HSE06 predicts that a (110)-oriented intermetallic Ca<sub>2</sub>LaCu surface in P4mm (film thickness 7.6 Å) has a near-Fermi-level density of states (DOS, window half-width ≈ 0.2 eV) of 0.901 states/eV per atom. r2SCAN predicts that the (001) face of Ra<sub>2</sub>AuO<sub>3</sub> (radium gold oxide) in Immm (film thickness 6.7 Å) has a near-Fermi-level density of states (DOS, window half-width ≈ 0.2 eV) of 0.067 states/eV per atom. HSE06 predicts that H<sub>i</sub> (q = 0) in diindium trisulfide in Cm (periodic cell with 35 atoms) has a calculated width of the largest electronic gap close to E<sub>F</sub> of 1.821 eV and a calculated energy separation between the highest filled and lowest empty states of 0.000 eV. As measured, undoped In2S3 (I41/amd) has a band gap of 2.12 eV (powder, optical characterisation). SG4 gives BaFe<sub>2</sub>C<sub>2</sub> (barium iron carbide) in I4/mmm a near-Fermi-level density of states (DOS, window half-width ≈ 0.4 eV) of 0.722 states/eV per atom. HSE12s predicts that the (11-20) face of BeZnTe<sub>2</sub> (beryllium zinc telluride) in P3m1 (film thickness 8.2 Å) has an ionization potential (IP) of 5.9 eV. rev-vdW-DF2 predicts that S<sub>i</sub> (q = 0) in CaGaAlS<sub>4</sub> (calcium gallium aluminum sulfide) in Cmcm (56-atom supercell, referenced to the pure elements) (remark: doubtful: it includes the strain energy of another functional's geometry) has a defect formation energy of 0.9 eV. PBEsol predicts that Nb<sub>Si</sub> in dinickel orthosilicate spinel (on 1 of 4 sublattice sites) has a net spin magnetic moment per cell of 15 μB and a largest atomic spin magnetic moment of 1.518 μB. HSE06+D3(BJ) gives V<sub>Pd</sub> (q = 0) in PdHF<sub>6</sub> in C2/m (periodic cell with 32 atoms) a near-Fermi-level density of states (DOS, window half-width ≈ 0.4 eV) of 0.277 states/eV per atom. r2SCAN gives Ge<sub>Sn</sub> (q = 0) in ordered LaCuGe<sub>0.5</sub>Sn<sub>0.5</sub> in P-6m2 (periodic cell with 24 atoms) a mean outward NN displacement Δr around the defect of -0.110 angstrom and a max. displacement of host atoms of 0.110 angstrom. LDA gives Sb<sub>Te</sub> in HfSTe in P-3m1 (on 1 of 8 sublattice sites) (remark: doubtful: it includes the strain energy of another functional's geometry) a substitution energy of 1.3 eV. HSEsol gives the (110) surface of Fe6PtPdNi2 in P4mm (5.6 Å film) a near-Fermi-level density of states (DOS, window half-width ≈ 0.2 eV) of 0.341 states/eV per atom and a largest atomic spin magnetic moment of 3.533 μB. HSE12 gives intermetallic Zn<sub>2</sub>CuAg in Imma a calculated energy gap of 0.0 eV. SevenNet-l3i5 (machine-learned potential) gives P<sub>i</sub> (q = 0) in ordered K<sub>1.5</sub>Na<sub>0.5</sub>PO<sub>3</sub>F in P-3m1 (42-atom supercell, referenced to the pure elements) a defect formation energy of 3.6 eV. PBEsol gives the (100) face of Ba<sub>2</sub>MgAs<sub>2</sub> (barium magnesium arsenide) in Cmc2<sub>1</sub> (film thickness 9.1 Å) an E<sub>surf</sub> of 0.8 J/m^2. r2SCAN gives Mn<sub>Mg</sub> in intermetallic MgZr<sub>3</sub>Ti<sub>2</sub> in P4/mmm (on 1 of 4 sublattice sites) a near-Fermi-level density of states (DOS, window half-width ≈ 0.4 eV) of 1.129 states/eV per atom, a spin polarization ratio near the Fermi energy of -1.39 %, a net spin magnetic moment per cell of 4.239 μB and a largest atomic spin magnetic moment of 4.364 μB. r2SCAN+D3(BJ) gives a nanosheet of Pt<sub>2</sub>ZrSe<sub>4</sub>Te<sub>2</sub> in Cm (layer count 2) a near-Fermi-level density of states (DOS, window half-width ≈ 0.2 eV) of 0.141 states/eV per atom.